Calculated properties

[DFT-r2SCAN] SnSiGe2 [No. 26], tin-site lead (site 1 of 2), 1/8 substitution: cell length a = 4.129 Å, unit-cell edge length b = 8.291 Å, unit-cell edge length c = 11.67 Å, average bond length at the dopant site (4 nearest neighbors) = 2.685 Å, relative change in mean atomic volume = 0.635 %
[DFT-r2SCAN] WGe2 [No. 139]: cell length a = 3.323 Å, unit-cell edge length c = 8.183 Å, crystal density = 12.10 g/cm³, ⟨d_NN⟩ = 2.671 Å, shortest nearest-neighbor distance = 2.657 Å; vs experiment: a = 3.32, c = 8.192 Å (β, MoSi2 type, synthesised at high pressure), density 12.1 g/cm³ (MoSi2 type, X-ray density, Ge-rich limit of homogeneity range, X-ray powder diffraction)
[DFT-HSE06] Sr4As2Te [No. 227], strontium-site barium, x_Ba = 3.12%: cell length a = 13.28 Å, average bond length at the dopant site (4 nearest neighbors) = 3.276 Å, relative change in mean atomic volume = 0.461 %
[DFT-r2SCAN] Ba2MgGa4Al3 [No. 21], gallium-site indium (site 3 of 3), 1/12 substitution: cell length a = 6.492 Å, unit-cell edge length b = 6.532 Å, unit-cell edge length c = 11.19 Å, average bond length at the dopant site (5 nearest neighbors) = 2.847 Å, relative change in mean atomic volume = 1.518 %
[DFT-r2SCAN] Cd2Zn3O5 [No. 44], cadmium-site lanthanum, 1/6 substitution: cell length a = 3.359 Å, unit-cell edge length b = 16.93 Å, unit-cell edge length c = 4.825 Å, average bond length at the dopant site (4 nearest neighbors) = 2.290 Å, relative change in mean atomic volume = 2.463 %
[DFT-r2SCAN] ScIrAu2 [No. 123], scandium-site lanthanum, 1/8 substitution: cell length a = 4.001 Å, unit-cell edge length c = 4.250 Å, average bond length at the dopant site (12 nearest neighbors) = 2.979 Å, relative change in mean atomic volume = 2.451 %
[DFT-r2SCAN] TiTaNiAu [No. 99], nickel-site cobalt, 1/8 substitution: cell length a = 3.190 Å, unit-cell edge length c = 6.059 Å, average bond length at the dopant site (14 nearest neighbors) = 2.864 Å, relative change in mean atomic volume = -0.052 %
[DFT-r2SCAN] kesterite-type Cu2ZnSnS4, zinc-site platinum, 1/4 substitution: cell length a = 5.407 Å, unit-cell edge length c = 10.85 Å, average bond length at the dopant site (4 nearest neighbors) = 2.354 Å, relative change in mean atomic volume = 0.015 %
[DFT-r2SCAN] L12 Mn3Ge [No. 221]: cell length a = 3.781 Å; vs experiment: a = 3.802 Å (powder, X-ray Rietveld refinement)
[DFT-r2SCAN] BaCa2Mg9 [No. 12], magnesium-site tin (site 2 of 3), 1/27 substitution: cell length a = 10.87 Å, unit-cell edge length b = 6.280 Å, unit-cell edge length c = 10.70 Å, average bond length at the dopant site (6 nearest neighbors) = 3.106 Å, relative change in mean atomic volume = -0.467 %
[DFT-r2SCAN] ScInN2 [No. 160], nitrogen-site sulfur (site 2 of 8), 1/24 substitution: cell length a = 3.270 Å, unit-cell edge length c = 63.50 Å, average bond length at the dopant site (6 nearest neighbors) = 2.473 Å, relative change in mean atomic volume = 2.120 %
[DFT-r2SCAN] Ge3Si2C [P3m1]: cell length a = 3.688 Å, unit-cell edge length c = 9.178 Å, crystal density = 4.395 g/cm³, ⟨d_NN⟩ = 2.196 Å, shortest nearest-neighbor distance = 2.004 Å
[DFT-r2SCAN] ZrNi4In [No. 216], nickel-site cobalt, 1/16 substitution: cell length a = 6.858 Å, average bond length at the dopant site (6 nearest neighbors) = 2.418 Å, relative change in mean atomic volume = -0.166 %
[DFT-HSE06] LiHSe [Cc], As substituting for Se, 1 in 24: cell length a = 5.880 Å, unit-cell edge length b = 5.892 Å, unit-cell edge length c = 6.377 Å, mean dopant–nearest-neighbour distance = 1.535 Å, relative change in mean atomic volume = 0.295 %
[DFT-r2SCAN] Ga5AlAs5Sb [Cm], P substituting for Sb, 1 in 4: cell length a = 6.998 Å, unit-cell edge length b = 12.14 Å, unit-cell edge length c = 7.001 Å, average bond length at the dopant site (4 nearest neighbors) = 2.400 Å, relative change in mean atomic volume = -1.512 %
[r2SCAN+D3(BJ)] SbSBr [No. 12]: cell length a = 12.08 Å, unit-cell edge length b = 3.942 Å, unit-cell edge length c = 8.596 Å
[DFT-r2SCAN] cinnabar HgTe, mercury-site vanadium, 1/12 substitution: cell length a = 4.532 Å, unit-cell edge length c = 10.54 Å, average bond length at the dopant site (2 nearest neighbors) = 2.791 Å, relative change in mean atomic volume = -2.767 %
[DFT-r2SCAN] Y2Au2Sn [No. 136]: cell length a = 7.881 Å, unit-cell edge length c = 7.518 Å, crystal density = 9.822 g/cm³, ⟨d_NN⟩ = 2.929 Å, shortest nearest-neighbor distance = 2.830 Å
[DFT-r2SCAN] Sn5CdSe6 [C2/m]: cell length a = 7.326 Å, unit-cell edge length b = 12.64 Å, unit-cell edge length c = 7.354 Å, crystal density = 6.106 g/cm³, ⟨d_NN⟩ = 2.906 Å, β (conventional cell) = 109.6 deg
[DFT-r2SCAN] body-centered tetragonal In, substitutional mercury atom, 1/32 substitution (remark: doubtful: the k-mesh, or the interpolation on it, may be too coarse): cell length a = 3.205 Å, unit-cell edge length c = 5.100 Å
[DFT-r2SCAN] MnHfF6 [No. 148], hafnium-site niobium, 1/4 substitution (remark: doubtful: the cells may differ in a second way, such as a distortion that only some of them made, so their differences needn't come from the stated change): cell length a = 5.591 Å, unit-cell edge length c = 14.12 Å, relative change in mean atomic volume = -7.496 %
[DFT-HSE06] Sr3Bi2 [P-3m1]: cell length a = 5.636 Å, unit-cell edge length c = 7.422 Å, crystal density = 5.537 g/cm³, ⟨d_NN⟩ = 3.403 Å, shortest nearest-neighbor distance = 3.350 Å
[DFT-r2SCAN] GaAl6P7 [R3], In substituting for Al (site 2 of 2), 1 in 12: cell length a = 10.29 Å, unit-cell edge length c = 9.524 Å, average bond length at the dopant site (4 nearest neighbors) = 2.522 Å, relative change in mean atomic volume = 1.589 %
[DFT-r2SCAN] Ga5As4Sb [No. 119]: cell length a = 4.079 Å, unit-cell edge length c = 28.74 Å
[r2SCAN+D3(BJ)] Ga6Te3SeS2 [No. 8]: cell length a = 17.51 Å, unit-cell edge length b = 3.878 Å, unit-cell edge length c = 10.07 Å, crystal density = 4.788 g/cm³, ⟨d_NN⟩ = 2.450 Å, β (conventional cell) = 106.6 deg
[DFT-PBEsol] Pd3InAs [P1], Hg substituting for In (site 1 of 2), 1 in 6: cell length a = 4.196 Å, unit-cell edge length b = 5.585 Å, unit-cell edge length c = 7.512 Å, average bond length at the dopant site (11 nearest neighbors) = 2.878 Å, relative change in mean atomic volume = 0.197 %
[DFT-r2SCAN] AgHg2AlTe4 [I-42m], Pb substituting for Ag, 1 in 4: cell length a = 6.622 Å, unit-cell edge length c = 12.48 Å, average bond length at the dopant site (4 nearest neighbors) = 3.114 Å, relative change in mean atomic volume = 3.434 %
[DFT-r2SCAN] MgAc2NiO6 [No. 225]: cell length a = 7.814 Å
[DFT-r2SCAN] TaAs2 [No. 12], arsenic-site gallium (8-fold site), 1/32 substitution: cell length a = 9.371 Å, unit-cell edge length b = 3.412 Å, unit-cell edge length c = 7.814 Å, average bond length at the dopant site (8 nearest neighbors) = 2.912 Å, relative change in mean atomic volume = -0.053 %
[DFT-r2SCAN] Ru5Rh3Co4 [No. 156]: cell length a = 2.667 Å, unit-cell edge length c = 24.97 Å
[DFT-r2SCAN] Yb4As3 [No. 220], ytterbium-site strontium, 1/16 substitution: cell length a = 8.816 Å, average bond length at the dopant site (9 nearest neighbors) = 3.211 Å, relative change in mean atomic volume = 1.593 %
[DFT-r2SCAN] Ge11C [No. 5], germanium-site aluminum (site 6 of 6), 1/22 substitution: cell length a = 8.169 Å, unit-cell edge length b = 8.073 Å, unit-cell edge length c = 7.007 Å, mean dopant–nearest-neighbour distance = 2.034 Å, relative change in mean atomic volume = 0.320 %